r2SCAN+rVV10 run on Hg3AsO4 (space group P21/c) finished: G-modulus = 16 GPa, modulus of elasticity = 44 GPa
r2SCAN+U run on FeSbO4 (space group I41md) finished: mass density = 6.03 g/cm3 [experiment: FeSbO4 (rutile, P42/mnm): density = 6 g/cm³ (powder)]
r²SCAN run on Cu₂ILiO₆ (space group #12) finished: formation energy per atom = -0.72 eV per atom
GGA-PBEsol run on Cu₃GeO₅ (space group #25) finished: average volume per atom = 10.9 Å^3/atom
HSE run on C₂O₅Sr (space group #5) finished: net magnetic moment μ = 0.00 μ_B/atom
HSE run on BrF₃K₂Pd (space group #26) finished: calculated minimum direct band gap = 2.54 eV
r²SCAN run on Ag₃Mg₂ (space group #84) finished: mass density = 6.87 g/cm3, signed distance to the hull of all other phases (positive above) = 46 meV atom⁻¹, cohesive energy (E_coh) = 2.54 eV per atom, electronic density of states at the Fermi level N(EF) = 0.29 per eV per atom
r²SCAN run on BGd₃Hg (space group #221) finished: formation energy per atom = -0.18 eV per atom
GGA-PBE run on RhPd6Pt (space group Fm-3m) finished: formation energy per atom = 0.03 eV per atom
GGA-PBE run on O3-type sodium chromium disulfide (space group #166) finished: average volume per atom = 18.0 Å^3/atom [experiment: volume = 17.77 Å³/atom (300 K, diffraction)]
GGA-PBE run on lithium chromate (space group #122) finished: net magnetic moment μ = 0.00 μ_B/atom
r²SCAN run on AlFeO₆Pr₂ (space group #139) (remark: 4f moments left out) finished: net magnetic moment μ = 0.00 μ_B/atom
r2SCANh run on CuLiS (space group #67) finished: net magnetic moment μ = 0.00 μ_B/atom
r²SCAN run on Sr2CrWO6 (space group Fm-3m) finished: average volume per atom = 12.0 Å^3/atom
r2SCAN+rVV10, by a search for non-collinear orders run on MgMnTe₃V (space group #188) finished: net magnetic moment (non-collinear calculation) = 0.00 μB per formula unit
r2SCAN+U run on Y2FeMoO7 (space group Imma) finished: mass density = 5.55 g/cm3, signed distance to the hull of all other phases (positive above) = 37 meV atom⁻¹